Calculated properties

Compound, Space group, System, Method, Remark, Result, measured
In4Ga2As3Sb3, #5, -1.2% strain applied along the [001] axis, r²SCAN, -, E(ε) − E(0) 0.748 meV/atom; uniaxial stress (tension positive) -0.622 GPa, -
zinc(II) oxide, -, -, PBE+D3(BJ), -, enthalpy of formation -1.47 eV per atom, formation enthalpy -348.28 kJ/mol (298.15 K)
K2TaNbS6, #25, -, revTPSS, doubtful: it includes the strain energy of another functional's geometry, enthalpy of formation -0.97 eV per atom, -
Zr2TiCrN4, #10, -, PET-OMat-S (machine-learned potential), -, B_0 222 GPa, -
wurtzite cadmium telluride, #186, at a pressure of 1 GPa, PET-OMat-S (machine-learned potential), -, atomic volume 35.4 A^3/atom, CdTe (F-43m) at ambient pressure: volume 34.01 Å³/atom (diffraction)
Ce3ZrO8, #12, "biaxial ε_∥ = +0.75%, (100) plane", GGA-PBEsol, -, maximum first-shell O–neighbour separation r_max 2.754 Å; (100) out-of-plane strain -0.843 %, -
LuBiAl2O6, #123, -, WC, -, theoretical lowest direct band-gap energy E_dir 3.067 eV, -
YScAl2N4, #25, -, HSE03, -, theoretical band gap E_g 1.65 eV, -
strontium aluminum niobate, #123, +1.5% strain applied along the [100] axis, GGA-PBEsol, doubtful, orientationally averaged effective hole mass (harmonic average) 1.246 mₑ, -
Ti3Ta2VN6, Amm2, -, LDA, -, "near-Fermi-level density of states (DOS, window half-width ≈ 0.4 eV) 0.454 states/eV per atom", -
cubic perovskite PTO, -, -, GLLB-SC, -, orientationally averaged effective hole mass (harmonic average) 0.534 mₑ, -
Au3Cu3Bi2, #38, -, LDA, -, "near-Fermi-level density of states (DOS, window half-width ≈ 0.2 eV) 0.356 states/eV per atom", -
Ti4CoAlN2, #187, -1.5% strain applied along the [0001] axis, r²SCAN, -, atomic volume 12.2 A^3/atom, -
Li3Co4O4F3, #139, "biaxial ε_∥ = -1%, (001) plane", GGA-PBE, -, atomic volume 9.1 A^3/atom, -
hafnium orthosilicate, #141, -, PET-OMat-S (machine-learned potential), -, lowest zone-center optical phonon frequency (negative if imaginary) 145.1 cm⁻¹, -
lithium iodide, #225, at a pressure of 2 GPa, r²SCAN, doubtful, theoretical band gap E_g 5.07 eV, LiI (Fm-3m) at ambient pressure: band gap 5.9 eV
L10 TiGa, #123, "biaxial ε_∥ = -2.4%, (001) plane", PET-MAD-S 1.6 (machine-learned potential), without LO-TO splitting, highest-frequency Γ mode without LO–TO splitting 276 cm⁻¹, -
Cr3WMo2N6, #8, -3% strain applied along the [010] axis, GGA-PBEsol, -, "near-Fermi-level density of states (DOS, window half-width ≈ 0.4 eV) 0.636 states/eV per atom; E(ε) − E(0) 14.30 meV/atom; uniaxial stress (tension positive) -17.17 GPa", -
C2S, #14, -, PBE+D3(BJ), -, theoretical band gap E_g 4.93 eV, -
cubic perovskite potassium lead tribromide, -, -, LDA, -, B_0 24 GPa, -
ordered Mg0.5Zn0.5F2, #113, "biaxial ε_∥ = +2%, (001) plane", PET-OMat-S (machine-learned potential), -, E(ε) − E(0) 4.029 meV/atom; avg. in-plane stress (+ = tension) 2.647 GPa, -
SeO2, Pmc21, -1% biaxial strain in the (001) plane, PET-OMAD-S+D3(BJ) (machine-learned potential), -, E(ε) − E(0) 0.761 meV/atom; avg. in-plane stress (+ = tension) -0.913 GPa, -
delta-zirconium dihydride, #225, -, r²SCAN, -, "near-Fermi-level density of states (DOS, window half-width ≈ 0.2 eV) 0.443 states/eV per atom; average v_F 2.672 10⁵ m/s", -
PtNiGe, #119, -, PET-OMat-S (machine-learned potential), without LO-TO splitting, highest-frequency Γ mode without LO–TO splitting 242 cm⁻¹, -